First-principles data

Compound & Symmetry & Case & Functional & Remark & Result & experiment \\
\hline
chalcopyrite copper indium sulfide & I-42d & - & HISS & - & computed maximum gap around the Fermi energy 1.940 eV; computed energy gap between occupied and unoccupied states 1.940 eV & band gap = 1.5 eV (optical absorption and thermoreflectance) \\
CaTlTeI & - & Br$_\text{I}$ defect in a sheet, 1/9 substitution & HISS & - & computed maximum gap around the Fermi energy 3.179 eV; computed energy gap between occupied and unoccupied states 3.179 eV & - \\
wurtzite-stannite Cu$_2$HgSiS$_4$ & - & Tl$_\text{Hg}$ defect, 1/4 substitution & PBEsol & - & computed maximum gap around the Fermi energy 0.482 eV; computed energy gap between occupied and unoccupied states 0.000 eV & - \\
AgZn$_2$GaSe$_4$ & Pm & In$_\text{Ga}$ defect, 1/4 substitution & HSEsol & - & computed maximum gap around the Fermi energy 0.500 eV; computed energy gap between occupied and unoccupied states 0.500 eV & - \\
MgHgZnS$_3$ & P3m1 & Sb$_\text{Hg}$ defect (site 2 of 2), 1/6 substitution & vdW-DF2 & doubtful: the moment doesn't fit the electron count, so bands are partly filled on this k-mesh & computed maximum gap around the Fermi energy 0.405 eV; computed energy gap between occupied and unoccupied states 0.000 eV & - \\
CsBiSe$_2$ & R-3m & Pb$_\text{Bi}$ defect, 1/7 substitution & DD-RSH-CAM & - & computed maximum gap around the Fermi energy 0.861 eV; computed energy gap between occupied and unoccupied states 0.684 eV; cell spin magnetic moment 1 Bohr magnetons; max. atomic spin moment m$_s$ 0.136 Bohr magnetons & - \\
m-lanthanum niobate & - & Ga$_\text{Nb}$ defect, 1/4 substitution & DD-RSH-CAM & doubtful & computed maximum gap around the Fermi energy 3.807 eV & undoped LaNbO4 (monoclinic fergusonite, C2/c): band gap = 4.35 eV (powder, UV-vis diffuse reflectance) \\
Ag2Ga2SSe3 & C2 & Ge substituting for Ga, 1 in 8 & r²SCAN+rVV10 & - & computed maximum gap around the Fermi energy 0.587 eV; computed energy gap between occupied and unoccupied states 0.000 eV & - \\
hafnium trisulfide & P2$_1$/m & Bi$_\text{Hf}$ defect, 1/8 substitution & rVV10 & - & computed maximum gap around the Fermi energy 0.941 eV & undoped HfS3 (ZrSe3 type, P21/m): optical gap = 2.8 eV (optical absorption) \\
TiBi$_2$FeO$_6$ & R3 & neutral V$_\text{Bi}$ defect (site 1 of 2), 30-atom supercell & r²SCAN0 & - & computed maximum gap around the Fermi energy 4.247 eV; computed energy gap between occupied and unoccupied states 4.247 eV; cell spin magnetic moment 15 Bohr magnetons; max. atomic spin moment m$_s$ 4.230 Bohr magnetons & - \\
Al2CO & I-42d & neutral H interstitial, 32-atom cell & SCAN & - & computed maximum gap around the Fermi energy 2.144 eV; computed energy gap between occupied and unoccupied states 0.000 eV & - \\
Y$_6$UO$_{12}$ & R-3 & - & HSE06 & - & computed maximum gap around the Fermi energy 3.771 eV; computed energy gap between occupied and unoccupied states 3.771 eV & - \\
CsBeCl3 & C2/m & - & Hartree-Fock & - & computed maximum gap around the Fermi energy 13.97 eV; computed energy gap between occupied and unoccupied states 13.97 eV & - \\
Cd$_2$ZnTe$_3$ & P1 & - & TM & - & computed maximum gap around the Fermi energy 0.939 eV; computed energy gap between occupied and unoccupied states 0.939 eV & - \\
Rh2O3(II)-type alumina & - & As$_\text{O}$ defect (site 1 of 2), 1/24 substitution & HSE06 & - & computed maximum gap around the Fermi energy 2.132 eV; computed energy gap between occupied and unoccupied states 1.757 eV; cell spin magnetic moment 1 Bohr magnetons; max. atomic spin moment m$_s$ 0.321 Bohr magnetons & undoped Al2O3 (sapphire, R-3c): band gap = 9.0 eV (300 K) \\
NbVCo2Ge2 & Pm & neutral V-on-Nb antisite (site 4 of 4), 48-atom cell & N12 & - & computed maximum gap around the Fermi energy 0.692 eV; computed energy gap between occupied and unoccupied states 0.692 eV & - \\
Hg3ZnS4 & P-43m & neutral S vacancy, 32-atom cell & HISS & - & computed maximum gap around the Fermi energy 2.241 eV; computed energy gap between occupied and unoccupied states 2.241 eV & - \\
SrI$_4$ & P-1 & - & r²SCAN & - & computed maximum gap around the Fermi energy 1.852 eV; computed energy gap between occupied and unoccupied states 1.852 eV & - \\
Cd3HgTe4 & P-4m2 & - & vdW-DF-cx & - & computed maximum gap around the Fermi energy 0.302 eV; computed energy gap between occupied and unoccupied states 0.302 eV & Cd0.75Hg0.25Te (alloy, F-43m): optical gap = 1.15 eV (film, electrodeposited as x = 0.72, annealed at 300 C with Hg loss, optical absorption) \\
CsBC$_4$N$_4$ & C2/c & - & DD-r²SCANH & - & computed maximum gap around the Fermi energy 10.82 eV; computed energy gap between occupied and unoccupied states 10.82 eV & - \\
InAl4P2As3 & Cm & - & TASK & - & computed maximum gap around the Fermi energy 2.442 eV; computed energy gap between occupied and unoccupied states 2.442 eV & - \\
Cd3O2S & Cc & As substituting for S, 1 in 6 & RS-DDH & - & computed maximum gap around the Fermi energy 0.759 eV; computed energy gap between occupied and unoccupied states 0.759 eV; cell spin magnetic moment 1 Bohr magnetons; max. atomic spin moment m$_s$ 0.394 Bohr magnetons & - \\
beta-UNiO$_4$ & - & - & HSE06 & - & computed maximum gap around the Fermi energy 2.911 eV; computed energy gap between occupied and unoccupied states 2.911 eV; max. atomic spin moment m$_s$ 1.707 Bohr magnetons & - \\
Li2VGeO5 & P4/nmm & - & HISS & doubtful & computed maximum gap around the Fermi energy 4.954 eV & - \\